Computed values

PBEsol predicts that Au2AlBSe4 (I-4) (remark: doubtful: the gap is so narrow that the bands may be inverted) has a harmonic mean of the directional hole effective masses of 0.121 m0.
r2SCAN gives Si7C (Pm, no. 6) a formation energy per atom of 0.17 eV/atom.
mTASK predicts that C16H8F6O6S2 (P-1, no. 2) (P = 3 GPa) has a computed E_gap of 2.35 eV.
PET-OMat-S (machine-learned potential) gives GaIn5P6 (P3m1, no. 156) a C44 of 28.18 GPa, a Poisson's ratio from the Hill-averaged bulk and shear moduli of 0.269, an empirically estimated Vickers hardness of 4.946 GPa, a polycrystalline longitudinal sound velocity of 4.798 km s⁻¹, a polycrystalline shear wave velocity of 2.699 km s⁻¹ and a ΘD (elastic) of 303.6 K.
r2SCAN gives PSeO (I4/mmm) a density ρ of 4.626 g cm⁻³, a mean nearest-neighbour (NN) spacing of 2.149 Å, an a-axis length of 3.527 Å, a cell parameter along the c axis of 14.54 Å and a ⟨dNN⟩ (P site, 4-fold coordination) of 2.060 Å.
TPSSh gives AgYSe2 (C2/m, no. 12) (ε_biax = -3% in the (100) plane) a computed E_gap of 2.11 eV.
Experimentally, FeBr2 (P-3m1) has an ordered moment of 3.9 μB (for Fe). v2-sregTM predicts that CdI2-type FeBr2 (P-3m1) (spins parallel) has a density of states N(E) averaged over approximately EF ± 0.4 eV of 0.778 states/eV per atom, a spin polarisation near the Fermi level of -99.86 % and a maximum site-projected spin moment of 3.535 μB.
PBE0 gives SiSe2 (P21/c) a computed lowest direct band-gap energy E_dir of 4.188 eV.
r2SCAN predicts that Sn3AlZn4Ca2 (C222, no. 21) has a volume of 22.0 Å³/atom.
LDA predicts that B2 MnNi (Pm-3m, no. 221) (ε_biax = +0.5% in the (001) plane) has a net spin moment of 2.09 μB/atom.
HSE06 predicts that BiTiBaNaO6 (F-43m, no. 216) ((001) plane strained biaxially by +1%, remaining dimensions unchanged) (remark: doubtful) has a harmonic mean of the directional hole effective masses of 1.288 m0.
LC-ωPBE predicts that S (C2/c, no. 15) has a computed lowest direct band-gap energy E_dir of 8.173 eV.